How well do first-principles methods describe Na5TbMo4O16 (I41/a)?

Volume
- calculated, r2SCAN: 14.16 Å³/atom
- measured: 14.33 Å³/atom (diffraction)